{"formula": "Cs2TlCl5 (cesium thallium chloride)", "sg": "Pnma", "xc": "HSE06 hybrid DFT", "calculated direct band gap [eV]": 3.05, "calculated SOC-corrected band gap [eV]": 2.99, "calculated lowest direct bandgap including spin-orbit interaction [eV]": 3.05}
{"formula": "BaCu2GeS4", "sg": "I222", "xc": "r2SCAN meta-GGA", "calculated direct band gap [eV]": 0.89, "experimental value": "BaCu2GeS4 (P3121): band gap 2.49 eV (UV-vis diffuse reflectance)"}
{"formula": "TlHgIrF6", "sg": "P-31c", "xc": "r2SCAN meta-GGA", "calculated direct band gap [eV]": 1.43, "calculated SOC-corrected band gap [eV]": 0.95}
{"formula": "RaPtCm2O5", "sg": "P4/mbm", "xc": "HSE06 hybrid DFT", "calculated direct band gap [eV]": 4.06, "calculated SOC-corrected band gap [eV]": 3.73}
{"formula": "Li2Pb3Se4 (lithium lead selenide)", "sg": "C2/m", "xc": "HSE06 hybrid DFT", "calculated direct band gap [eV]": 1.54, "calculated SOC-corrected band gap [eV]": 1.09, "calculated lowest direct bandgap including spin-orbit interaction [eV]": 1.11}
{"formula": "BaGeF", "sg": "R-3m", "xc": "HSE06 hybrid DFT", "calculated direct band gap [eV]": 0.09, "calculated SOC-corrected band gap [eV]": 0.08, "calculated lowest direct bandgap including spin-orbit interaction [eV]": 0.08}
{"formula": "Ca2MnN3 (calcium manganese nitride)", "sg": "C2/c", "xc": "HSE06 hybrid DFT", "calculated direct band gap [eV]": 1.78}
{"formula": "V2O2(CN2)", "sg": "P-3m1", "xc": "HSE06 hybrid DFT", "calculated direct band gap [eV]": 3.19}
{"formula": "Rb2ZnCl4 (rubidium zinc chloride)", "sg": "Pnma", "xc": "HSE06 hybrid DFT", "calculated direct band gap [eV]": 5.98, "calculated SOC-corrected band gap [eV]": 5.98}
{"formula": "LaCrO4Br", "sg": "C2/m", "xc": "HSE06 hybrid DFT", "calculated direct band gap [eV]": 2.00, "calculated SOC-corrected band gap [eV]": 1.82}
{"formula": "leucophane (NaCaBeSi2O6F)", "xc": "HSE06 hybrid DFT", "calculated direct band gap [eV]": 7.40, "calculated SOC-corrected band gap [eV]": 7.30}
{"formula": "La3AlVSe7 (lanthanum aluminum vanadium selenide)", "sg": "P63", "xc": "HSE06 hybrid DFT", "calculated direct band gap [eV]": 2.56}